At the PBE level, HgZnSiSe₄ (space group #82) shows a lattice constant a of 6.001 Å and a lattice constant c of 10.47 Å.
According to PBEsol, Ge-site As (AsGe) in SnGe (space group #119) (12.5% As-doped, under +1.5% (001) epitaxial strain) has a lattice constant a of 4.385 Å, a lattice constant c of 6.080 Å, a mean distance from the doped site to its 4 nearest neighbours of 2.725 Å and a change in volume per atom of 0.808 %.
According to PBE+D3(BJ), TaPt₂S₄Se₂ (space group #164) has a lattice constant a of 3.549 Å and a lattice constant c of 15.78 Å.
According to r2SCAN+rVV10, Te-site I (ITe) in Ge₄SSe₂Te (space group #6) (1/4 substitution) has a lattice constant a of 4.581 Å, a lattice constant b of 3.810 Å, a lattice constant c of 11.04 Å, a mean distance from the doped site to its 3 nearest neighbours of 3.013 Å and a change in volume per atom of -0.805 %.
At the PBE level, A7 antimony shows a lattice constant a of 4.375 Å and a lattice constant c of 11.54 Å. Experimentally, it has a = 4.31, c = 11.279 Å (arsenic structure, 299 K, X-ray diffraction).
At the PBE level, Ag₂AlGaTe₄ (space group #82) shows a lattice constant a of 6.394 Å and a lattice constant c of 12.28 Å.
At the PBEsol level, RhPt (space group R-3m) shows a lattice constant a of 2.728 Å and a lattice constant c of 13.28 Å.
At the r2SCAN level, Ga₅PAs₄ (space group #8) shows a lattice constant a of 6.887 Å, a lattice constant b of 3.976 Å and a lattice constant c of 16.39 Å.
According to PBE, Ti-site Pb (PbTi) (site 1 of 2) in Hf₃Ti₂CN₄ (space group #160) (16.7% Pb doping) has a lattice constant a of 3.223 Å, a lattice constant c of 39.20 Å, a mean distance from the doped site to its 6 nearest neighbours of 2.540 Å and a change in volume per atom of 6.626 %.
According to r2SCAN, BaPd₂As₂ (space group #123) has a lattice constant a of 4.375 Å and a lattice constant c of 5.814 Å. In experiments on it, a = 4.346, c = 5.758 Å (CeMg2Si2 type).
At the PBEsol level, Cu-site Li (LiCu) (next to 9 Cu and 3 Ni) in NiAgCu₂ (space group #11) (6.25% Li doping) shows a lattice constant a of 4.548 Å, a lattice constant b of 2.641 Å, a lattice constant c of 8.499 Å, a mean distance from the doped site to its 12 nearest neighbours of 2.570 Å and a change in volume per atom of 0.240 %.
According to PBE, Ge-site Nb (NbGe) in stannite-type Cu₂FeGeS₄ (1/4 substitution) (remark: not the ground state) has a lattice constant a of 5.335 Å, a lattice constant c of 10.61 Å, a mean distance from the doped site to its 4 nearest neighbours of 2.346 Å and a change in volume per atom of 0.465 %.
According to PBEsol, In-site Sn (SnIn) in indium antimonide (space group #156) (1/18 substitution) has a lattice constant a of 4.634 Å, a lattice constant c of 7.519 Å, a mean distance from the doped site to its 4 nearest neighbours of 2.867 Å and a change in volume per atom of 0.636 %.
At the r2SCAN level, CaPtGa (space group Pnma) shows a lattice constant a of 7.094 Å, a lattice constant b of 4.419 Å, a lattice constant c of 7.580 Å, a density of 8.522 g/cm³, a mean distance to the nearest neighbour of 2.722 Å and a shortest distance between two atoms of 2.595 Å. Experimentally, it has a = 7.184, b = 4.429, c = 7.595 Å (diffraction, on the paper's own axes).
According to PBEsol, Co-site Pt (PtCo) in CoNiSi₂ (space group #47) ((100)-oriented, in-plane biaxial strain of -3.6%, 1 of 8 sites doped) has a lattice constant a of 2.673 Å, a lattice constant b of 3.057 Å, a lattice constant c of 5.345 Å, a mean distance from the doped site to its 14 nearest neighbours of 2.661 Å and a change in volume per atom of 2.943 %.
At the PBE level, Al substituting for Hg in CdHgTe2 (space group P-4m2) (25% Al) shows a lattice constant a of 4.710 Å, a lattice constant c of 6.576 Å, a mean distance from the doped site to its 4 nearest neighbours of 2.733 Å and a change in volume per atom of -0.323 %.
According to PBE, a (010) film of YScInN3 (about 7 Å thick (on the ordered crystal's own axes)) has a lattice constant a of 3.345 Å, a lattice constant b of 9.936 Å, a mean distance to the nearest neighbour of 2.297 Å and a height between the outermost atoms of 4.725 Å.
At the r2SCAN+D3(BJ) level, I-site Cl (ClI) in demicheleite-(I) (bismuth sulfoiodide) (space group #62) (1/8 substitution) shows a lattice constant a of 8.551 Å, a lattice constant b of 4.151 Å, a lattice constant c of 10.33 Å, a mean distance from the doped site to its 2 nearest neighbours of 2.880 Å and a change in volume per atom of -1.740 %.
According to LDA, KNaH₂ (space group #123) has a lattice constant a of 3.634 Å, a lattice constant c of 5.131 Å, a density of 1.571 g/cm³, a mean distance to the nearest neighbour of 2.566 Å and a shortest distance between two atoms of 2.566 Å.
At the r2SCAN level, Sb-site Te (TeSb) (next to 3 Al and 1 In) in InGaAl₂Sb₄ (space group #8) (25% Te doping) shows a lattice constant a of 14.83 Å, a lattice constant b of 4.498 Å, a lattice constant c of 7.706 Å, a mean distance from the doped site to its 4 nearest neighbours of 2.837 Å and a change in volume per atom of 3.259 %.
At the PBEsol level, TaWC (space group P3m1) shows a lattice constant a of 3.073 Å, a lattice constant c of 4.741 Å, a density of 16.14 g/cm³, a mean distance to the nearest neighbour of 2.133 Å and a shortest distance between two atoms of 2.118 Å.
According to PBEsol, omega-phase titanium has a lattice constant a of 4.506 Å, a lattice constant c of 2.796 Å, a density of 4.850 g/cm³, a mean distance to the nearest neighbour of 2.666 Å and a shortest distance between two atoms of 2.602 Å. In the lab, it shows a = 4.625, c = 2.813 Å (ω). In the lab, Ti (phase not stated) shows a density of 4.51 g/cm³ (100 K).
At the PBEsol level, Ge-site Al (AlGe) (site 2 of 3) in Ge₃Si₅ (space group #160) (1/12 substitution) shows a lattice constant a of 3.896 Å, a lattice constant c of 38.42 Å, a mean distance from the doped site to its 4 nearest neighbours of 2.428 Å and a change in volume per atom of 0.444 %.
According to LDA, alpha-quartz germanium dioxide (space group #152) has a lattice constant a of 4.890 Å, a lattice constant c of 5.614 Å, a density of 4.484 g/cm³, a mean distance to the nearest neighbour of 1.738 Å and a shortest distance between two atoms of 1.738 Å. When it is measured, a = 4.982, c = 5.659 Å (hexagonal) and the density is 4.21 g/cm³ (trigonal).
At the PBE level, Ti-site Mn (MnTi) in TiNbSiGe (space group #8) (1/8 substitution) shows a lattice constant a of 8.900 Å, a lattice constant b of 3.601 Å, a lattice constant c of 4.637 Å, a mean distance from the doped site to its 12 nearest neighbours of 2.824 Å and a change in volume per atom of -0.724 %.
According to PBEsol, Se-site As (AsSe) in cadmium selenide (space group #36) (6.25% As-doped, under -0.8% (11-20) epitaxial strain) has a lattice constant a of 4.328 Å, a lattice constant b of 7.402 Å, a lattice constant c of 6.975 Å, a mean distance from the doped site to its 4 nearest neighbours of 2.566 Å and a change in volume per atom of -0.142 %.
According to PBE, Sn-site Bi (BiSn) in SnSiGe₂ (space group #160) (25% Bi doping) has a lattice constant a of 4.191 Å, a lattice constant c of 20.83 Å, a mean distance from the doped site to its 4 nearest neighbours of 2.765 Å and a change in volume per atom of 2.377 %.
According to r2SCAN, Ca-site Rb (RbCa) in rorisite (CaFCl) (1/8 substitution) has a lattice constant a of 3.953 Å, a lattice constant c of 6.967 Å, a mean distance from the doped site to its 4 nearest neighbours of 2.719 Å and a change in volume per atom of 5.798 %.
According to PBEsol, a (010) film of MgAl5 (about 7 Å thick ({110} on the underlying cubic axes)) has a lattice constant a of 4.982 Å, a lattice constant b of 14.08 Å, a mean distance to the nearest neighbour of 2.790 Å and a height between the outermost atoms of 6.157 Å.
According to r2SCAN, Si-site Ga (GaSi) (next to 1 Hf, 2 Si, 4 Ti and 2 Zr) in HfZrTi₂Si₄ (space group #2) (1/16 substitution) has a lattice constant a of 5.155 Å, a lattice constant b of 6.776 Å, a lattice constant c of 7.415 Å, a mean distance from the doped site to its 9 nearest neighbours of 2.685 Å and a change in volume per atom of 0.562 %.
According to r2SCAN+D3(BJ), I substituting for Te (site 1 of 2) in Al2TeSe (space group P3m1) (1 in 8) has a lattice constant a of 3.904 Å, a lattice constant c of 16.90 Å, a mean distance from the doped site to its 3 nearest neighbours of 2.881 Å and a change in volume per atom of -0.193 %.
According to PBE, A15 Cr₃Ir (remark: doubtful) has a lattice constant a of 4.644 Å. Measurements on Cr3Ir (Pm-3n) find a = 4.668 Å (A15).